Calculations on ordered TaZrInAl0.5Ga0.5 (P4mm, No. 99) (periodic 1/1 multilayer) with rMS-RPBEl yield a N(E) within ~0.4 eV of E_F of 0.489 states/eV per atom.
Calculations on InRu2Ta (Fm-3m, No. 225) with PET-OMat-S (machine-learned potential) yield a formation energy of -0.30 eV/atom.
With PET-OMat-S (machine-learned potential), we obtain for AsBiFe2NSr2 (Cm, No. 8) (periodic 1/1 multilayer) (remark: not the ground state) a formation energy of -0.52 eV/atom.
Calculations on ordered IrSn0.5Ge0.5 (P-3m1, No. 164) (periodic 4/4 multilayer) with PET-OMat-S (machine-learned potential) yield a mean atomic volume of 18.3 Å^3/atom.
Calculations on AlCo2Ni (Fm-3m, No. 225) with TM yield a total magnetic moment per atom of 0.71 μB per atom.
Calculations on Al3Ta2 (C2/m, No. 12) with mTASK yield a computed bandgap energy of 0.00 eV.
Calculations on an isolated sheet of PbSeTeZn (bilayer, parallel stacking, Se over Zn) with HSE06+D3 yield a computed minimum direct band gap of 1.704 eV and an interlayer binding energy E_b of the two sheets of 0.191 J/m².
With PET-OMat-S (machine-learned potential), we obtain for GePt2Y (P6_3/mmc, No. 194) a compression modulus of 136 GPa.
With SevenNet-l3i5 (machine-learned potential), we obtain for Al4CoFe3 (P4/mmm, No. 123) a formation energy of -0.46 eV/atom.
Calculations on STi (P-6m2, No. 187) with PET-OMat-S (machine-learned potential) yield a mean atomic volume of 14.9 Å^3/atom. Experimentally, STi (R-3m) has a volume of 14.86 Å³/atom (diffraction).
Calculations on Cs2LuScTe4 (R-3m, No. 166) (periodic 1/1 multilayer) with r2SCAN yield a mean atomic volume of 37.3 Å^3/atom.
Calculations on CoFe4NiPt6 (P4/mmm, No. 123) (periodic 2/2 multilayer) with HSE06 yield a total magnetic moment per atom of 1.57 μB per atom.
With HSE06, we obtain for InNb (R-3m, No. 166) a computed bandgap energy of 0.00 eV.
With LDA, we obtain for ordered Zn0.5Cd0.5SbP (Pm, No. 6) (periodic 1/1 multilayer) a computed bandgap energy of 0.00 eV.
Calculations on GdAsO4 (I41/amd) with HISS (remark: doubtful) yield a m_h* (harmonic average over directions) of 1.843 m₀.
With r2SCAN, we obtain for AgGaPd2 (P4/mmm, No. 123) an a of 2.933 angstrom, a c of 7.068 angstrom, a mass per unit volume of 10.66 g cm⁻³, an average nearest-neighbor distance of 2.658 angstrom and a mean Ga–neighbor distance (12 nearest neighbors) of 2.702 angstrom.
Calculations on purple plague (Al2Au) (Fm-3m, No. 225) with HSE06 yield a N(E) within ~0.4 eV of E_F of 0.258 states/eV per atom.
With SevenNet-0 (machine-learned potential), we obtain for Pd5Pt5Ru2 (Pmmm) (1 + 1 superlattice) a mean atomic volume of 15.4 Å^3/atom.
With PBEsol, we obtain for ordered Sn0.5Ge0.5O2 (I-4m2, No. 119) (periodic 1/1 multilayer) a highest zone-center phonon frequency of the computed cell of 782.5 cm⁻¹.
Calculations on Cu2LaNi (R3m, No. 160) with OFR2 (remark: doubtful: it includes the strain energy of another functional's geometry) yield a formation energy of -0.21 eV/atom.
With vdW-DF2, we obtain for AgCuPd3Sb (Pmmm, No. 47) (periodic 1/1 multilayer) (remark: doubtful: it includes the strain energy of another functional's geometry) a formation energy of 0.05 eV/atom.
With EV93, we obtain for ordered Mg2Zn0.5Hg0.5As2 (P3m1, No. 156) (periodic 1/1 multilayer) a median optical transition energy of 3.197 eV.
With HSEsol+SOC, we obtain for LuGe (Cmcm) a mean atomic volume of 20.6 Å^3/atom.
Calculations on As2Cd (I4_122, No. 98) with PET-MAD-S 1.6+D3(BJ) (machine-learned potential) yield a Voigt–Reuss–Hill shear modulus of 20.92 GPa, an E_VRH of 54.19 GPa, an elastic stiffness constant C11 of 51.98 GPa, an elastic stiffness constant C12 of 37.54 GPa, an elastic stiffness constant C13 of 34.79 GPa and an elastic stiffness constant C33 of 87.56 GPa.